| crystal | space group | system | theory | remark | result | measured |
|---|---|---|---|---|---|---|
| MgSiO3 (magnesium metasilicate) | R3c | - | PBEsol+D3(BJ) | doubtful: it includes the strain energy of another functional's geometry | energy of formation -2.84 eV/atom | MgSiO3 (α1): formation enthalpy -3.2107 eV/atom (298 K) |
| Fe5Ni2 | C2/m | - | EAM (force field) | - | volume 11.5 Å³/atom | - |
| rutile-type CaBr2 | P42/mnm | (001) surface, 11.0 Å film | SCAN | - | electron affinity 1.76 eV | - |
| Li6AsPO8 | Pm | - | MACE-MPA-0+D3(BJ) (machine-learned potential) | - | energy of formation -2.37 eV/atom | - |
| calcite-type sodium nitrate | - | - | MACE-MPA-0+D3(BJ) (machine-learned potential) | - | volume 12.6 Å³/atom | volume 12.48 Å³/atom (293 K, diffraction) |
| hexagonal molybdenum phosphide | - | (11-20) slab, 6.4 Å thick film | PBE | - | density of states within about 0.2 eV of the Fermi level 0.733 states/eV per atom | - |
| 4H-silicon carbide | - | (10-10) slab, film thickness: 8.0 Å, termination: H | r2SCAN | - | ionization energy 5.23 eV | - |
| Al2PAs | R3m | Se substituting for As, 1 in 13 | PBE+D3(BJ) | doubtful: it includes the strain energy of another functional's geometry | substitution energy 0.10 eV | - |
| Ca2PbO4 (calcium orthoplumbate) | Pbam | (010) slab, 4.9 Å thick film | MS2 | - | theoretical smallest direct gap 2.079 eV | - |
| Ge4H | - | ultrathin sheet | PBE | - | electron affinity 4.22 eV | - |
| MgZrO3 | R3c | (11-20) surface, 5.3 Å film | HSE06@PBE | - | electron affinity 1.81 eV | - |
| chalcopyrite copper gallium selenide | - | (110) slab, 10.0 Å thick film | HSE06+D3(BJ) | - | theoretical band gap 1.90 eV | bulk CuGaSe2 (I-42d): band gap 1.7 eV (experimental value quoted from Samanta) |
| Bi2Sb2Se3TeS2 | Cm | - | SevenNet-l3i5+D3(BJ) (machine-learned potential) | - | energy of formation -0.35 eV/atom | - |
| Cs2AuCuO2 | C2/m | (010) slab, 5.8 Å thick film | PBEsol | - | electron affinity 1.18 eV | - |
| Sc2GeSiO7 | Cm | - | r2SCAN | - | volume 12.0 Å³/atom | - |
| ZrTa | Cmmm | (010) slab, 11.9 Å thick film | EAM (force field) | - | surface energy 1.58 J/m2 | - |
| MgZn2O3 | Cm | neutral Mg vacancy (site 2 of 2), vs. pure elements, 36 atoms/cell | PBEsol | - | defect formation energy 8.33 eV | - |
| PtGa4 | Ccce | (110) slab, 7.6 Å thick film | r2SCAN | - | work function 4.31 eV | - |
| polar orthorhombic zirconium dioxide | - | (100) slab, 13.3 Å thick film | PBE | - | ionization energy 7.20 eV | - |
| Hf2TaNbB8 | Pmmm | - | revTPSS | doubtful: it includes the strain energy of another functional's geometry | energy of formation -0.95 eV/atom | - |
| ordered Cs0.5K0.5Br | - | film, in (11-20) orientation,, thickness of about 7 Å, with substitution of the outermost Cs by Tl | r2SCAN | - | electron affinity 2.10 eV | - |
| LiRh | P-6m2 | neutral Rh vacancy, Li-rich environment, 36 atoms per supercell | PBE | doubtful: it includes the strain energy of another functional's geometry | defect formation energy 1.31 eV | - |
| Heusler LiPd2Ge | Fm-3m | neutral Pd vacancy, 32-atom cell, from the pure elements | r2SCAN | - | defect formation energy 0.64 eV | - |
| Li2CuMo2O8 | P-1 | - | PET-OMat-S (machine-learned potential) | - | bulk modulus 69 GPa | - |
| TlBiS2 (thallium bismuth sulfide) | R-3m | (11-20) slab, 6.1 Å thick film | PBEsol | - | mean distance to the nearest neighbour 2.827 Å; distance between the film's outermost nuclei 4.087 Å; shortest distance between two atoms 2.724 Å | - |
| TlInPb2I6 | Amm2 | - | AM05 | - | theoretical band gap 1.91 eV | - |
| InAl4P2As3 | R3m | - | PBEsol | - | energy of formation -0.40 eV/atom | - |
| 1T-NiTe2 | P-3m1 | - | PW91 | - | density of states within about 0.4 eV of the Fermi level 0.540 states/eV per atom | - |
| Co2NiSi6 | P-3m1 | (11-20) slab, 7.5 Å thick film | PBEsol | - | work function 4.91 eV | - |
| Sr2RuNbO6 | I4/m | - | RPBE | - | density of states within about 0.2 eV of the Fermi level 0.320 states/eV per atom; spin polarisation near the Fermi level -83.91 %; largest spin moment on one atom 0.747 μB | - |
| SnGeSiN4 | I212121 | - | PBEsol | - | theoretical widest gap near the Fermi level 1.635 eV; theoretical gap between filled and empty levels 1.635 eV | - |
| LaCu2InO4 | C2/m | - | r2SCAN | - | bulk modulus 119 GPa | - |